* BaCaZrTiO6 (space group F-43m), on the lattice of BaSrZrTiO6: DFT (PBE) theoretical E_gap 2.35 eV
* ordered GaP₀.₈As₀.₂ (space group Imm2): optB88-vdW theoretical E_gap 1.09 eV [observed: GaP0.8As0.2 (alloy, F-43m): band gap 2.06 eV (polycrystal, indirect, photovoltaic and luminescence)]
* Cs4InNbBr12 (space group R-3m), +1.6% uniaxial strain along [11-20], other dimensions held: DFT (PBE) theoretical E_gap 0.61 eV
* GeBi2Sb2Te7 (space group P-3m1), +1.5% biaxial strain in the (0001) plane: HSE06@PBE (remark: doubtful: the step to a band edge, which was taken from another method's bands, may not hold here) theoretical E_gap 0.34 eV
* intermetallic BaPb₃ (space group R-3m), +2% strain along [0001], no Poisson relaxation: PBE+D3(BJ) theoretical E_gap 0.00 eV [observed: unstrained BaPb3 (R-3m): band gap 0 eV (a metal, no gap)]
* ordered Na₂S₀.₅Se₀.₅ (space group P4/mmm), +1% (001) biaxial strain: DFT (PBEsol) theoretical E_gap 2.14 eV
* ordered Ge₀.₂₅Si₀.₇₅O₂ (space group C2), -0.8% (100) biaxial strain: HSE06@PBE theoretical E_gap 6.75 eV
* ordered In₀.₅Ga₀.₅S (space group P-6m2): PBE0@PBE theoretical E_gap 2.47 eV
* ordered Ba₀.₅Sr₀.₅ZrO₃ (space group Fm-3m): r2SCAN meta-GGA theoretical E_gap 3.81 eV
* ordered InGa₀.₅Al₀.₅S₃ (space group P-6m2): HSE06@PBE theoretical E_gap 1.02 eV
* zinc-blende GaN (space group F-43m), +2% biaxial strain in the (110) plane: HSE06@PBE theoretical E_gap 2.65 eV [observed: unstrained GaN (zincblende, F-43m): band gap 3.27 eV (direct)]
* ordered CuGa₀.₅Al₀.₅O₂ (space group P-3m1): RPBE theoretical E_gap 1.41 eV [observed: CuGa0.5Al0.5O2 (alloy, R-3m): band gap 2.84 eV (optical absorption)]